First-principles data

Within r²SCAN shifted to the HSE06 gap, KCu2AsS3 in P-1, #2 is found to have a refractive index at 589 nm (nearly perpendicular to the ac plane) of 2.72, a refractive index at 589 nm (at 33° from c) of 3.19 and a refractive index at 589 nm (at 34° from a) of 3.26.

CeCmV2O8 in I-4m2, #119 was studied in r²SCAN+U, where its mean electron effective mass equals 1.00 electron masses.

Within r²SCAN+U, Mn7(PO4)6 in P-1, #2 is found to have an elastic constant (C45) of -3.0 GPa, an elastic constant (C46) of 10.7 GPa and an elastic constant (C56) of -2.3 GPa.

PaSc2Co2 in Immm, #71 was studied in DFT-r2SCAN, where its states at the Fermi level equals 0.89 per eV per atom.

Zr5Rh4Pd in P4/mmm was studied in DFT-r2SCAN, where its interband ε2 (0.5 eV) equals 92, its interband ε2 (0.75 eV) equals 43, its interband ε2 (1 eV) equals 27, its interband ε2 (1.25 eV) equals 19, its interband ε2 (1.5 eV) equals 13 and its interband ε2 (2 eV) equals 8.2.

Within DFT-r2SCAN, TaPdPt in Ama2 is found to have a volume of 16.0 Å³ per atom.

Mn3O2F4 in C2/m, #12 was studied in r²SCAN+U, where its mean electron effective mass equals 3.80 electron masses.

Within DFT-r2SCAN, CaCoN3 in C2/m is found to have an elastic constant (C44) of 12.2 GPa, an elastic constant (C55) of 16.4 GPa, an elastic constant (C66) of 10.2 GPa, an elastic constant (C15) of 2.9 GPa, an elastic constant (C25) of -2.9 GPa and an elastic constant (C35) of -11.2 GPa.

Within r²SCAN+rVV10, the 119Sn Mössbauer spectrum of Zn3SnSb3 in R-3 is found to have an isomer shift against CaSnO3 or SnO2 (Sn) of 3.04 mm/s, a quadrupole splitting (Sn) of -0.14 mm/s, a field gradient Vzz (Sn) of 1.64 ×10²¹ V/m² and a field gradient's asymmetry (Sn) of 0.00.

In experiments on CaMnO3 (Pnma), the optical gap is 1.55 eV (at room temperature, from the onset of optical conductivity). Within DFT-HSE06, CaMnO3 in Cmcm is found to have a calculated band gap of 2.73 eV.

SrMnNpO5 in P-1, #2 was studied in r²SCAN+U, where its effective density of valence states at 300 K equals 1.2e+20 per cm³, its distance to the next valence band of its spin equals 0.14 eV and its distance to the valence top of the other spin equals 1.51 eV.

Within DFT-r2SCAN, RaAl4 in I4/mmm, #139 is found to have a colour CIELAB (L*) of 83, a colour CIELAB (a*) of -2, a colour CIELAB (b*) of -3 and a colour CIELAB (C*) of 3.

Within DFT-HSE06, Y3CoSn2 in Pnma, #62 is found to have a calculated band gap of 0.00 eV.

CsAgPb2Cl6 in P1, #1 was studied in DFT-HSE06, where its calculated band gap equals 3.71 eV.

TiCoNi2 in P4/mmm, #123 was studied in DFT-r2SCAN, where its nearest neighbours (Ni–Ni) equals 2.49 Å and its nearest neighbours (Ti–Co) equals 2.49 Å.

TaNbC in P3m1, #156 was studied in DFT-r2SCAN, where its interband ε2 (3 eV) equals 16 and its interband ε2 (5 eV) equals 13.

ordered Co3Ge0.5Si0.5 in P4/mmm, #123 was studied in DFT-r2SCAN, where its unscreened plasma energy of free electrons equals 5.99 eV, its least unscreened plasma energy over polarisations equals 5.84 eV, its lowest plasmon equals 18.80 eV, its sunlight absorbed by an opaque piece equals 41 %, its daylight through a 10 nm film equals 18 % and its width of hyperbolic range equals 0.00 eV.

K3Nb2AsSe11 in Cc, #9 was studied in r²SCAN+rVV10, where its hole mass (along [10−1]) equals 3.5 m_e, its hole mass (along b) equals 12 m_e and its hole mass (at 22° from [101]) equals 15 m_e.

Within r²SCAN+rVV10, Rb2LaPmSe4 in P2/m, #10 (remark: 4f levels left out) is found to have an energy above hull of 2 meV/atom and a density of 4.89 g/cm³.

CaCoSi in P4/nmm, #129 was studied in r²SCAN+rVV10, where its colour CIELAB (L*) equals 72, its colour CIELAB (a*) equals 4, its colour CIELAB (b*) equals 13 and its colour CIELAB (C*) equals 14.

Within DFT-r2SCAN, ordered Ge0.4375Si0.5625 in P1, #1 is found to have a formation energy of 0.01 eV per atom.

Within r²SCAN+rVV10 shifted to the HSE06 gap, C10H12MnN2O8S2 in P21/c is found to have a refractive index at 589 nm (at 12° from c) of 1.56, a refractive index at 589 nm (along b) of 1.78 and a refractive index at 589 nm (at 17° from a) of 1.81.

LiHg2AlS4 in I-4, #82 was studied in r²SCAN + spin-orbit coupling, where its valence spin splitting equals 0.00 meV, its valence spin splitting coefficient α equals 0.09 eV Å and its conduction spin splitting equals 0.00 meV.

Gd5Au2Sb in I4/mcm was studied in DFT-r2SCAN, where its electrons per atom (filled shells, Gd 5d) equals 2.2, its band centre from the Fermi level (filled shells, Gd 5d) equals -1.91 eV, its electrons per atom (filled shells, Gd 4f) equals 7.0, its band centre from the Fermi level (filled shells, Gd 4f) equals -5.79 eV, its electrons per atom (filled shells, Au 5d) equals 9.5 and its band centre from the Fermi level (filled shells, Au 5d) equals -5.14 eV.

Within r²SCAN+rVV10, Ba4SbAsO in Cmcm, #63 is found to have a nearest neighbours (Ba–O) of 2.60 Å, a nearest neighbours (Ba–As) of 3.28 Å and a nearest neighbours (Ba–Sb) of 3.47 Å.

Sc3Ru in Pnma, #62 was studied in DFT-r2SCAN, where its plasma frequency equals 1.66 eV, its rms Fermi velocity equals 1.80 ×10⁵ m/s, its resistivity times mean free path equals 35.6 ×10⁻¹⁶ Ω m², its lowest plasma frequency equals 1.48 eV, its highest plasma frequency equals 1.93 eV and its resistivity times mean free path along best axis equals 27.8 ×10⁻¹⁶ Ω m².

C10H12N2 in Cc, #9 was studied in r²SCAN+rVV10, where its energy above hull equals 140 meV/atom, its cohesive energy equals 4.84 eV/atom and its density equals 1.31 g/cm³.

Within r²SCAN+rVV10, Ba3Sn2P4 in P21/c is found to have an electrons per atom (filled shells, Ba 5p) of 6.0, a band centre from the valence band top (filled shells, Ba 5p) of -12.93 eV, an electrons per atom (filled shells, Sn 5s) of 1.3, a band centre from the valence band top (filled shells, Sn 5s) of -7.81 eV, an electrons per atom (filled shells, Sn 5p) of 2.4 and an electrons per atom (filled shells, P 3p) of 4.4.

Sc4RhIn3 in P4/mmm, #123 was studied in DFT-r2SCAN, where its mean Bader basin volume (Sc) equals 12.8 Å³, its mean Bader basin volume (Rh) equals 25.2 Å³ and its mean Bader basin volume (In) equals 30.4 Å³.

Within r²SCAN+rVV10, BaNi in R-3m, #166 is found to have a mean Bader basin volume (Ba) of 42.7 Å³ and a mean Bader basin volume (Ni) of 20.4 Å³.

Within DFT-r2SCAN, LaFe2Al10 in Cmcm, #63 is found to have a net magnetic moment of 0.00 μB per atom.

PbZr3O4F6 in Fm-3m, #225 was studied in DFT-r2SCAN, where its electrons per atom (filled shells, O 2p) equals 4.9, its band centre from the valence band top (filled shells, O 2p) equals -3.04 eV, its electrons per atom (filled shells, F 2p) equals 5.6 and its band centre from the valence band top (filled shells, F 2p) equals -4.57 eV.